Ba₃FeIr₂O₉ [P6₃/mmc] by r²SCAN → maximum atom-resolved spin moment 3.970 Bohr magnetons
Ba₂TiMnO₆ [P4/mmm] by TPSS (remark: not the ground state) → maximum atom-resolved spin moment 2.496 Bohr magnetons
CaMn₄O₈ [R3̄m] by GGA-PBEsol (remark: doubtful) → maximum atom-resolved spin moment 2.121 Bohr magnetons
Mg₄Co₇As₆ [Im3̄m] by GGA-PBE → maximum atom-resolved spin moment 0.000 Bohr magnetons
La₂CoSnO₆ [P4/mmm], 9 GPa by vdW-DF-C09 (remark: doubtful) → maximum atom-resolved spin moment 0.480 Bohr magnetons
Ba₂FeNbO₆ [Fm3̄m] by r²SCAN → maximum atom-resolved spin moment 3.962 Bohr magnetons, energy relative to the P4/mmm phase -34.67 meV/atom
BaV₆O₁₆ [Amm2] by PBE+U → maximum atom-resolved spin moment 0.000 Bohr magnetons
H2FeO2, sheet by LDA → maximum atom-resolved spin moment 3.580 Bohr magnetons
Ni₈CN [Fm3̄m] by HSE → maximum atom-resolved spin moment 0.963 Bohr magnetons
K₆MnTe₄ [P6₃mc], in the ferromagnetic phase by GGA-PBEsol → maximum atom-resolved spin moment 4.148 Bohr magnetons
CuAlCr₄S₈ [F4̄3m], 12 GPa by HSE → maximum atom-resolved spin moment 2.959 Bohr magnetons [measured: CuAlCr4S8 (F-43m) at ambient pressure: ordered moment = 2.2 μB (for Cr, 2 K, powder neutron diffraction)]
cubic Sr₂NiWO₆ [Fm3̄m], -0.8% isotropic strain within the (111) plane by GGA-PBEsol → maximum atom-resolved spin moment 1.604 Bohr magnetons, E_strain 1.546 meV/atom, average in-plane stress (tensile positive) -2.323 GPa [measured: unstrained Sr2NiWO6 (tetragonal B-site ordered double perovskite, I4/m): ordered moment = 1.9 μB (for Ni, 1.5 K, neutron powder diffraction)]
CoHfO₃ [R3c] by GGA-PBE → maximum atom-resolved spin moment 2.455 Bohr magnetons
AgFeZr₂F₁₁ [C2/m] by r²SCAN → maximum atom-resolved spin moment 3.740 Bohr magnetons
ordered EuCl₀.₄Br₁.₆ [P4/n] by PBE+U → maximum atom-resolved spin moment 6.740 Bohr magnetons
Sr2MnBiO6 [Fm-3m] by PBE+U → maximum atom-resolved spin moment 3.560 Bohr magnetons
NaMnF₅ [C2/c] by PBE+U → maximum atom-resolved spin moment 2.900 Bohr magnetons
YCoAl₉ [P6₃/mmc] by GGA-PBE → maximum atom-resolved spin moment 0.000 Bohr magnetons
Cs₃CuF₅ [P4/mbm] by GGA-PBE → maximum atom-resolved spin moment 0.672 Bohr magnetons
Ba₂Mn₂Sb₃Bi [I4mm], -1.5% isotropic strain within the (001) plane by GGA-PBE → maximum atom-resolved spin moment 3.787 Bohr magnetons, E_strain 3.415 meV/atom, average in-plane stress (tensile positive) -1.168 GPa
Co₄InFeO₇ [P6₃/mmc] by r²SCAN → maximum atom-resolved spin moment 4.040 Bohr magnetons
TiHf₂NbO₈ [Cmm2] by vdW-DF2 → maximum atom-resolved spin moment 0.440 Bohr magnetons
Cs3NiPb4 [Cmcm] by GGA-PBE → maximum atom-resolved spin moment 0.000 Bohr magnetons
Li₂MnC₂O₆ [P2₁/c] by PBE+U → maximum atom-resolved spin moment 4.640 Bohr magnetons